Calculations on Y2AlSi2 in Immm with LDA (VWN) yield a DOS within ~0.2 eV of EF of 0.497 states/eV per atom.

Calculations on Ba₃Ti₂O₇ in Fmm2, no. 42 with MACE-MPA-0 (machine-learned potential) yield a volume of 14.9 Å³/atom.

With HSE06, we obtain for In₃Sn in I4/mmm, no. 139 (remark: doubtful: it relaxed to a cell whose proportions differ from the given one's by over 8%) a volume of 27.0 Å³/atom.

With optB86b-vdW, we obtain for Sc₂C in Pnnm, no. 58 a ΔEf of -0.46 eV atom⁻¹.

With r2SCAN, we obtain for Sc2GeTe in P63/mmc (+2.4% uniaxial strain along [11-20]) an a of 4.027 angstrom, a c-axis lattice parameter of 13.29 angstrom, a density of 5.088 g cm⁻³, a mean nearest-neighbour distance of 2.794 angstrom, a minimum first-shell distance around Sc of 2.727 angstrom and a maximum first-shell bond length around scandium of 3.019 angstrom.

With PBEsol, we obtain for LiZn2AlO4 in I-42m an elastic Debye temperature θD of 495.5 K.

With HSEsol, we obtain for Hf₂Ti₂O in P4/mmm, no. 123 a DOS within ~0.2 eV of EF of 0.507 states/eV per atom.

With r²SCAN+rVV10, we obtain for Zr₂GeS₅Te in Cm, no. 8 a density of 4.051 g cm⁻³, a mean nearest-neighbour distance of 2.378 angstrom, an a of 6.375 angstrom, a unit-cell parameter b of 11.31 angstrom, a c-axis lattice parameter of 6.193 angstrom and a lattice angle β of the conventional cell of 94.62 degrees.

Calculations on Ca2ZnPtN in P4/mmm with optB88-vdW yield a ΔEf of -0.79 eV atom⁻¹.

With PBEsol+DMFT, we obtain for ScPtCoIn in F4̄3m, no. 216 a long-time d-shell moment in the paramagnet (maximum over sites) of 1.038 μB, a largest instantaneous d-shell magnetic moment of 1.624 μB and a quasi-particle mass in units of the bare band mass of 3.613.

Calculations on GaB₂N₂P in P3m1, no. 156 with HSE06+D3(BJ) yield a ΔEf of -0.21 eV atom⁻¹.

Calculations on Nb₃W₃Mo₃MnFe₂ in Imm2, no. 44 with PBEsol yield a DOS within ~0.4 eV of EF of 0.754 states/eV per atom, a spin polarization around the Fermi energy of 25.89 %, a highest Γ-point phonon frequency of the simulation cell of 264.9 cm^-1, a max. atomic spin moment ms of 1.226 μB and a NbWMoMn–NbWMoFe mixing energy (F4̄3m endmembers as reference) of 0.146 meV atom⁻¹.

With r²SCAN+D3(BJ), we obtain for CaMgSn2O6 in R3 an average high-frequency dielectric constant of 3.608, an orientationally averaged refractive index in the long-wavelength limit of 1.900 and a signed birefringence (nε − nω) of -0.099.

With MACE-MPA-0+D3(BJ) (machine-learned potential), we obtain for Sr₂TeBr₂ in R3̄m, no. 166 (+1.5% [0001] uniaxial strain) an E_strain of 0.198 meV atom⁻¹ and a uniaxial stress (tension positive) of 0.110 GPa.

With PET-OMat-S (machine-learned potential), we obtain for Ni₃Ge in P6₃/mmc, no. 194 a volume of 11.4 Å³/atom.

With r²SCAN+D4, we obtain for SrZnO₂ in R3̄m, no. 166 a static dielectric constant κ of 6.5.

With PET-OMat-S (machine-learned potential), we obtain for Na₂LaBiTe₄ in P2/m, no. 10 a Hill-averaged shear modulus GH of 14.49 GPa, an E_VRH of 36.66 GPa, a Poisson's ratio νH in the Hill approximation of 0.265, a longitudinal wave velocity of the polycrystalline aggregate of 2.885 km/s, a speed of sound (shear waves, polycrystal) of 1.631 km/s and an elastic Debye temperature θD of 166.0 K.

With PBEsol, we obtain for Zn₄STe₃ in Pmm2, no. 25 a lowest optical phonon frequency at Γ (imaginary shown as negative) of 49.12 cm^-1, a κl,avg (300 K) of 8.986 W/mK and a lattice thermal conductivity (κxx + κyy + κzz)/3 at 300 K with one isotope per element of 9.271 W/mK.

With PBEsol, we obtain for AuPd2Al4 in Cmmm a volume of 15.8 Å³/atom.

With rSCAN, we obtain for L21 Co₂FeSi (+2.25% (001) biaxial strain, out-of-plane dimension fixed) a net magnetization of 1.50 μ_B/atom. When unstrained Co2FeSi (L2_1, Fm-3m) is measured, the saturation moment per atom is 1.5 μB (5 K, bulk, prepared at 1000 C).

With MACE-MPA-0 (machine-learned potential), we obtain for MnNi2Zn4 in R-3m a lowest optical phonon frequency at Γ (imaginary shown as negative) of 75.68 cm^-1.

With r2SCAN, we obtain for kesterite-type Cu₂ZnSnS₄ a volume of 19.8 Å³/atom. When it is measured, the volume is 20.02 Å³/atom (293 K, diffraction).

With SOGGA11, we obtain for CaO₂ in C2/c, no. 15 (+3% strain along the [010] axis, no transverse cell relaxation) a calculated electronic band gap of 3.35 eV.

With r2SCAN, we obtain for Al₂GeTe in I4̄2d, no. 122 (remark: without LO-TO splitting) a highest-frequency Γ mode without LO–TO splitting of 387 cm^-1.